Simulation summary

formula; space group; experimental value; method; atomic volume [Å3/atom]
TlGeI2Cl; Cmc2_1; -; r²SCAN+rVV10; 33.8
SrAuZn; Pnma; -; r²SCAN+rVV10; 23.1
KCu2VS4; Ama2; -; r²SCAN; 22.1
TaFe2; I4/mmm; -; r²SCAN; 13.6
MgFeO3; R3; -; r²SCAN+U; 9.8
RaBe3O4; P-62c; -; r²SCAN; 11.2
bismuth copper oxysulfide; P4/nmm; -; HSE; 16.0
Ba3Ta2S8; P2/m; volume 25.06 Å³/atom (diffraction); r²SCAN+rVV10; 25.1
lithium silicofluoride; P-31m; -; r²SCAN; 9.0
Mg3In2O6; C2/m; -; HSE; 11.3
GaSnBr3; R-3; -; optB86b-vdW; 34.7
lead metagermanate; R-3; PbGeO3 (P2/c): volume 15.95 Å³/atom (diffraction); r²SCAN+rVV10; 15.0
Sr3Pb5TeBr14; Imm2; -; HSE06+D3; 29.9
Zr5Ag4; I4/mmm; -; r²SCAN; 20.3
ThBC; C2/m; -; r²SCAN+rVV10; 15.1
LiCaP; Pnma; -; r²SCAN+rVV10; 18.8
RbBC7; P-6m2; -; r²SCAN; 13.9
lanthanum oxycyanamide; P-3m1; -; r²SCAN; 16.6
La2PI2; P-3m1; -; r²SCAN+rVV10; 35.3
KCu3Se2; P-3m1; -; r²SCAN+rVV10; 24.4
LuTe3; P21/m; -; r²SCAN+rVV10; 31.5
RbZn4As3; R-3m; RbZn4As3 (P4/mmm): volume 22.52 Å³/atom (200 K, diffraction); r²SCAN+rVV10; 22.1
NdRe2B2; Fddd; -; r²SCAN; 15.4
NbTeSe; P3m1; -; r²SCAN+rVV10; 24.5
BaAlSi; P6_3/mmc; -; r²SCAN; 27.8
lithium gallium disulfide; P-4m2; LiGaS2 (Pna21): volume 19.90 Å³/atom (diffraction); r²SCAN; 19.7
YIr3GaSi; C2/m; -; GGA-PBEsol; 16.3
Y2NH2; P-3m1; -; optB86b-vdW; 12.6
ReAlSi; Cmcm; -; r²SCAN; 13.4
CsAgBrCl; P4/nmm; -; r²SCAN+rVV10; 32.0
Hg2Pb; P6_222; -; r²SCAN; 27.0
Lu7Te; Cmcm; volume 28.38 Å³/atom (diffraction); r²SCAN+rVV10; 27.6